Computed values

crystal & space group & system & experiment & method & result \\
\hline
Ba5P4 & Pnma & -0.8% uniaxial strain along [001] & Ba5P4 (Pnma): a = 8.33, b = 16.503, c = 8.405 Å (diffraction, on the paper's own axes) & PBEsol & lattice constant a 8.303 Å; b 16.45 Å; lattice parameter c 8.311 Å; crystal density 4.743 g cm⁻³; average nearest-neighbour interatomic distance 2.982 Å; shortest Ba–neighbor distance in the first coordination shell 3.162 Å \\
BP & P63/mmc & - & BP (cubic, F-43m): density 2.97 g/cm³ (theoretical density) & rev-vdW-DF2 & lattice constant a 3.210 Å; lattice parameter c 7.103 Å; crystal density 2.189 g cm⁻³; average nearest-neighbour interatomic distance 1.853 Å; shortest P–neighbor distance in the first coordination shell 1.853 Å; longest center-to-vertex distance in the P coordination polyhedron 1.853 Å \\
ordered W$_{0.25}$Mo$_{0.75}$S$_{1.25}$Se$_{0.75}$ & No. 6 & - & - & PBE+D3(BJ) & lattice constant a 5.534 Å; b 3.198 Å; lattice parameter c 12.41 Å; crystal density 6.570 g cm⁻³; average nearest-neighbour interatomic distance 2.431 Å; β (conventional cell) 90.44 deg \\
ordered NbAs$_{0.75}$P$_{0.25}$ & No. 5 & - & - & r2SCAN & lattice constant a 4.848 Å; b 11.67 Å; lattice parameter c 4.850 Å; crystal density 7.594 g cm⁻³; average nearest-neighbour interatomic distance 2.585 Å; β (conventional cell) 90.24 deg \\